Simulation summary

Crystal	Space group	System	Method	Remark	Result	lab value
rock salt PbSe	Fm-3m	-	DFT-PBE	-	isotropic shear modulus μ (Hill approximation) 27.34 GPa; VRH Young's modulus 68.66 GPa; single-crystal elastic constant C11 115.7 GPa; single-crystal elastic constant C12 12.42 GPa; single-crystal elastic constant C44 17.34 GPa	shear modulus 25.3 GPa (rock salt, ultrasonic sound velocity), Young's modulus 66.9 GPa (clausthalite), C11 123.7 GPa (rock salt, 298 K), C12 19.7 GPa (rock salt, 77.4 K), C44 15.9 GPa (300 K)
TiSiC2	P6_3mc	under 4 GPa pressure	CHGNet 0.3.0 (machine-learned potential)	without LO-TO splitting	highest phonon wavenumber at q = 0 (without LO–TO splitting) 811 1/cm	-
NbTaCN	P6_3mc	(0001) plane strained biaxially by -0.8%	DFT-PBEsol	-	D(E) averaged from about 0.2 eV below to about 0.2 eV above E_F 0.303 states/eV per atom; energy relative to the unstrained structure 2.608 meV per atom; average in-plane stress (tensile positive) -4.708 GPa	-
SnSb2S2Te2	-	2D sheet, both in-plane lattice constants changed by +0.5%	DFT-PBEsol	without LO-TO splitting	highest phonon wavenumber at q = 0 (without LO–TO splitting) 236 1/cm	-
Pb2STe	P3m1	-	DFT-HSE06	-	computed energy band gap 1.50 eV	-
orthorhombic VCrO4	-	(010) plane strained biaxially by +1.6%	DFT-PBEsol	not the ground state	magnetization M 0.50 Bohr magnetons per atom	-
fcc Ni	-	uniaxial ε_[001] = +1.6%, ε_⊥ = 0	DFT (LDA)	-	D(E) averaged from about 0.2 eV below to about 0.2 eV above E_F 1.718 states/eV per atom; Fermi velocity averaged over the Fermi surface 2.764 10⁵ m/s; spin polarization around the Fermi energy -79.12 %; maximum spin magnetic moment on a single atom 0.643 μ_B	unstrained Ni (Fm-3m): ordered moment 0.62 μB (for Ni, neutron scattering)
ZrPbO3	Pm-3m	under 5 GPa pressure	DFT (LDA)	-	electron band mass 0.26 m_e	-
ZnPb3S4	R-3m	-	PET-OMat-S (machine-learned potential)	-	mean atomic volume 24.2 Å^3/atom	-
AlInSb2	Cm	-2% [001] uniaxial strain	DFT-PBEsol	-	unit-cell edge length a 16.74 Å; cell parameter along the b axis 4.494 Å; cell length c 10.46 Å; calculated density 5.066 g/cm^3; average nearest-neighbour interatomic distance 2.697 Å; distance from antimony to the closest atom in its first coordination shell 2.645 Å	-
AuPd2Ag	Cmmm	-	PET-OMat-S (machine-learned potential)	-	E_form -0.03 eV atom⁻¹	-
PtTaTe4	P2/m	-	r2SCAN+rVV10	-	D(E) averaged from about 0.2 eV below to about 0.2 eV above E_F 0.580 states/eV per atom	-